{"compound": "CuGe64", "space_group": "R-3m, rhombohedral", "system": "point defect Ne_i", "method": "r²SCAN", "volume occupied by a single inserted Ne atom [Å^3]": 11.9, "net cell magnetic moment change ΔM for one added Ne atom [Bohr magnetons]": 0.00}
{"compound": "spinel ZnRh2O4", "method": "r²SCAN", "crystal density [g/cm³]": 7.20, "E_hull (compound itself excluded from the hull) [meV/atom]": -37, "cohesive energy (E_coh) [eV per atom]": 4.53}
{"compound": "PtIn31Te16Se32", "space_group": "Cm", "method": "r2SCAN+rVV10", "cell volume per atom [A^3/atom]": 33.7}
{"compound": "Y3ScO6", "space_group": "Ia-3, cubic", "method": "G0W0 from r2SCAN", "calculated direct–fundamental quasiparticle gap difference (G₀W₀, electron–hole interaction neglected) [eV]": 0.00}
{"compound": "Hf3AlN", "space_group": "Cmcm, orthorhombic", "method": "r²SCAN", "surface energy for the energetically favored orientation and termination [J m-2]": 1.95, "electron work function for the energetically most favorable surface orientation and termination [eV]": 3.94}
{"compound": "palmierite-type Ba3(PO4)2", "system": "(0001) slab, atoms: as cut", "method": "r²SCAN", "semi-local DFT ionization potential (IP) [eV]": 3.84, "E_vac − E_CBM (semilocal DFT) [eV]": -2.10}
{"compound": "Mg2GeN2", "space_group": "P42/mbc, tetragonal", "system": "(001) slab", "method": "GGA-PBEsol", "ionization potential [eV]": 4.02}
{"compound": "LaIn3S6", "space_group": "P21/m, monoclinic", "method": "r2SCAN+rVV10", "hole polaron level depth (ε_pol − E_VBM) [eV]": 0.70, "self-trapping energy EST of a hole [eV]": 0.001}
{"compound": "Ba3OTe2", "space_group": "P4/nmm, tetragonal", "method": "r2SCAN+rVV10", "shear modulus μ [GPa]": 17, "elastic modulus [GPa]": 45}
{"compound": "ordered Bi2Te1.5S1.5", "space_group": "R3m, rhombohedral", "method": "HSE06+D3", "calculated bandgap [eV]": 0.56, "lab value": "Bi2Te1.5S1.5 (alloy, R-3m): band gap 0.2 eV (ARPES at 10-80 K)"}
{"compound": "B82-Zr2Al", "space_group": "P63/mmc, hexagonal", "system": "(21-30) slab", "method": "r²SCAN", "surface formation energy [J m-2]": 1.90}
{"compound": "Ti9C2N4", "space_group": "P-3c1, trigonal", "system": "(10-12) slab", "method": "r²SCAN", "work function φ [eV]": 3.13}
{"compound": "willemite-type Zn2GeO4", "system": "(11-20) slab", "method": "band alignment (HSE06, as a correction to r2SCAN)", "remark": "about 0.8 eV less on a face of like energy", "Ev(GaN) − Ev at the HSE06 level [eV]": 2.69}
{"compound": "Zr26AuP27", "space_group": "Fm-3m, cubic", "method": "r²SCAN", "enthalpy of formation [eV per atom]": -1.44}
{"compound": "Nb2MoRu", "space_group": "Fm-3m", "method": "r²SCAN", "magnetic moment per atom [μ_B/atom]": 0.00}
{"compound": "BaLaAuS3", "space_group": "Cmcm, orthorhombic", "method": "r²SCAN", "crystal density [g/cm³]": 6.04, "E_hull (compound itself excluded from the hull) [meV/atom]": 41, "cohesive energy (E_coh) [eV per atom]": 4.91}